Computed values

compound	symmetry	case	measured	method	remark	result
In2NP	P3m1	(11-20) slab, t_film = 5.8 Å	-	LAK	-	ionization energy 5.4 eV
CdMnO7V2	C2	-	-	LDA	not the ground state	mean distance from Mn to its 6 nearest neighbours 2.030 Å; mean distance from Cd to its 6 nearest neighbours 2.260 Å
Ge6NbTa2	C222	(001) slab, t_film = 20.4 Å	-	r²SCAN	-	density of states within about 0.2 eV of the Fermi level 0.533 states/eV per atom
monoclinic HfO2	-	-	formation enthalpy -1140 kJ/mol (monoclinic, 298 K)	r²SCAN	doubtful: it includes the strain energy of another functional's geometry	formation energy -3.9 eV per atom
ThCr2Si2-type Co2P2Sr	I4/mmm	(101) slab, t_film = 7.1 Å	-	GGA-PBE	doubtful: it includes the strain energy of another functional's geometry	surface energy 1.1 J/m²
α-Ga2O3	-	-	bulk modulus 220 GPa (powder, synchrotron X-ray diffraction in a diamond-anvil cell)	SevenNet-0 (machine-learned potential)	-	bulk modulus 202 GPa
Al2As2Ga3P3	R3m	(11-20) slab, t_film = 3.9 Å	-	PET-OMat-S (machine-learned potential)	-	surface energy 0.6 J/m²
GeOs3RuSn3	P1	-	-	MACE-MPA-0 (machine-learned potential)	-	bulk modulus 167 GPa
InN4Sc2Y	I-4m2	(100) slab, t_film = 4.6 Å	-	LDA	-	ionization energy 3.7 eV
SrCl2	Pnnm	(100) surface, 13.2 Å film	-	r²SCAN	-	ionization energy 7.8 eV
GeNiPt	Pmmn	copper on the nickel site, 8.33% Cu doping	-	LDA	-	density of states within about 0.4 eV of the Fermi level 0.458 states/eV per atom
ordered Sn0.5Si0.5O2	I4_1/amd	(110) slab, t_film = 4.6 Å	-	HSE06@PBE	-	ionization energy 9.2 eV
PtSi4TiZr2	Pm	-	-	GGA-PBE	doubtful: the average over energy may be far from the value at the Fermi level itself, and can even change the other way	density of states within about 0.4 eV of the Fermi level 0.529 states/eV per atom
AgCoSb2	P-3m1	(10-10) slab, t_film = 3.5 Å	-	GGA-PBEsol	-	calculated band gap 0.0 eV
Ba2PbAs2	Cmc21	(100) surface, 8.9 Å film	-	PBEsol+D3	-	ionization energy 3.0 eV
GeSc2Te4	I-4m2	-	-	PET-OMAD-S (machine-learned potential)	-	volume 28 Å³ per atom
stishovite (SiO2)	P42/mnm	-	-	r²SCAN	-	hole mass (harmonic mean over directions) 1.242 m_e
GeLaPt	I4_1md	-	-	r²SCAN	-	density of states within about 0.2 eV of the Fermi level 0.561 states/eV per atom
zinc-blende AlP	F-43m	-	band gap 2.42 eV (cubic)	HSE06@PBE	-	calculated band gap 2.3 eV
GeNiPtSi	Pmn2_1	(100) slab, t_film = 5.3 Å	-	GGA-PBE	doubtful: it includes the strain energy of another functional's geometry	surface energy 1.5 J/m²
ordered InAs0.8Sb0.2	I-4m2	(100) slab, t_film = 8.8 Å	-	MACE-MPA-0 (machine-learned potential)	-	surface energy 0.4 J/m²
Au5Sn	R32	palladium on the gold site (next to 10 Au and 2 Sn), 20% Pd doping	-	r²SCAN	-	density of states within about 0.4 eV of the Fermi level 0.319 states/eV per atom
Co3Fe2NiO8	R-3m	-	-	GGA-PBEsol	doubtful	density 5.976 g/cm³; mean distance to the nearest neighbour 1.909 Å; lattice constant a 5.712 Å; lattice constant c 14.02 Å; mean distance from Ni to its 6 nearest neighbours 1.976 Å; mean distance from Co to its 6 nearest neighbours 1.917 Å
ordered Si0.5Ge0.25Sn0.25	R3m	bismuth on the tin site, 1 in every 7 substituted	-	GGA-PBEsol	-	lattice constant a 4.074 Å; lattice constant c 20.14 Å; mean distance from the doped site to its 4 nearest neighbours 2.684 Å; change in volume per atom 0.725 %
Au	-	(111) slab, t_film = 4.7 Å	Au (Fm-3m): mean surface energy 1.35 J/m² (solid-vapor)	r2SCAN+D3(BJ)	doubtful: it includes the strain energy of another functional's geometry	surface energy 1.2 J/m²
trirutile MgO6Sb2	-	(100) slab, t_film = 4.7 Å	-	GGA-PBE	-	ionization energy 8.0 eV
O5Sn2Zn	Cmcm	-	-	MACE-MPA-0 (machine-learned potential)	-	volume 14 Å³ per atom
monoclinic NaOH	P21/m	-	NaOH (Cmcm): formation enthalpy -427.77 kJ/mol (298 K)	MS2	doubtful: it includes the strain energy of another functional's geometry	formation energy -1.4 eV per atom
fluorite-type AuGa2	-	-	-	GGA-PBEsol	-	formation energy -0.3 eV per atom
GeSe2	Pa-3	-	-	r²SCAN	-	density of states within about 0.4 eV of the Fermi level 0.189 states/eV per atom
PTa	I4_1md	-	band gap 0 eV (metallic, no gap)	HSE	-	calculated band gap 0.0 eV
As2GaLiNa2	Cmce	neutral vacancy on the arsenic sublattice (site 2 of 2), 24-atom supercell	-	GGA-PBE	doubtful	net spin moment of the cell 0.333 μB; largest spin moment on one atom 0.026 μB